Simulation summary

Experiment gives C12H14Ru (P212121) at ambient pressure a volume of 8.68 Å³/atom (100 K, diffraction).
Q: What does PET-OMAD-S+D3(BJ) (machine-learned potential) give for C12H14Ru (P212121) (at 4.5 GPa)?
A: The volume is 6.7 Å³ per atom.

Q: What does BEEF-vdW give for Ni1 V7 (Im-3m, no. 229)?
A: The volume is 13.1 Å³ per atom.

Task: estimate the r²SCAN result for LaY3Ag2 (P4/mmm) (+2.4% uniaxial strain along [110]).
Answer: volume 28.1 Å³ per atom

Q: What does PET-OMAD-S (machine-learned potential) give for Al7 As6 In1 N2 (Pmm2, no. 25)?
A: The volume is 19.7 Å³ per atom.

Task: estimate the PET-OMat-S (machine-learned potential) result for B3 Nb2 Zr2 (C2/m, no. 12).
Answer: volume 15.2 Å³ per atom

Task: estimate the MACE-MPA-0+D3(BJ) (machine-learned potential) result for Ca2SiTe4 (P21/m).
Answer: volume 30.5 Å³ per atom

Q: What does r²SCAN give for Ca2 Fe1 O6 Pt1 (R-3, no. 148)?
A: The volume is 11.3 Å³ per atom.

Q: What does HSE06+D3(BJ) give for Hf1 S8 Sn1 V2 (P2/m, no. 10) (remark: doubtful: the cell isn't fully relaxed)?
A: The volume is 19.3 Å³ per atom.

Q: What does PET-OMAD-S (machine-learned potential) give for Ca2Ni2O5 (P4/mmm) (+2.4% biaxial strain in the (110) plane)?
A: The volume is 11.3 Å³ per atom.

In the lab, C14H14N4O6 (P-1) at ambient pressure shows a volume of 9.12 Å³/atom (100 K, diffraction).
Task: estimate the PET-OMat-S+D3(BJ) (machine-learned potential) result for C<sub>14</sub>H<sub>14</sub>N<sub>4</sub>O<sub>6</sub> (P-1, no. 2) (at a pressure of 1.5 GPa).
Answer: volume 8.3 Å³ per atom

Q: What does r²SCAN give for CdInSbTe (R3m)?
A: The volume is 35.3 Å³ per atom.

Task: estimate the PBEsol result for As6 Ca4 Cu8 Ge1 Pb1 (I-42m, no. 121).
Answer: volume 17.7 Å³ per atom

Task: estimate the PET-OMAD-S (machine-learned potential) result for Al1 Ti5 W4 (P4/mmm, no. 123).
Answer: volume 15.6 Å³ per atom

Task: estimate the PBEsol result for Au1 Lu1 Pd4 (F-43m, no. 216).
Answer: volume 16.6 Å³ per atom

Task: estimate the r²SCAN result for Ir1 Nb1 Pb1 (F-43m, no. 216).
Answer: volume 20.7 Å³ per atom

Task: estimate the PBEsol result for Zr3IrCoNiAl3 (P-6).
Answer: volume 16.0 Å³ per atom

When GeHfO4 (I41/a) is measured, the volume is 10.34 Å³/atom (diffraction).
Q: What does MACE-MPA-0 (machine-learned potential) give for GeHfO4 (Amm2)?
A: The volume is 23.4 Å³ per atom.

Task: estimate the HSE06+D3(BJ) result for C<sub>2</sub>H<sub>6</sub>Hg (P2<sub>1</sub>/c, no. 14).
Answer: volume 11.0 Å³ per atom

Q: What does HISS give for Al1 Nb2 (I4/mmm, no. 139)?
A: The volume is 17.3 Å³ per atom.

Task: estimate the r²SCAN result for Bi2 Cu1 Ge1 (I-42d, no. 122).
Answer: volume 29.6 Å³ per atom

Q: What does r²SCAN give for Ba1 Ca1 Cd1 P2 (Cmc2<sub>1</sub>, no. 36)?
A: The volume is 26.7 Å³ per atom.

Task: estimate the r²SCAN result for Al5 Rh4 Ti1 (P4/mmm, no. 123) ((001) biaxial strain, ε = -1.5%).
Answer: volume 13.7 Å³ per atom

Q: What does MS1 give for ordered In<sub>0.75</sub>Ga<sub>0.25</sub>Sb (I-42m, no. 121)?
A: The volume is 33.5 Å³ per atom.

Task: estimate the r²SCAN+rVV10 result for Ba1 Ca1 Cu4 O6 (P2<sub>1</sub>/m, no. 11).
Answer: volume 13.7 Å³ per atom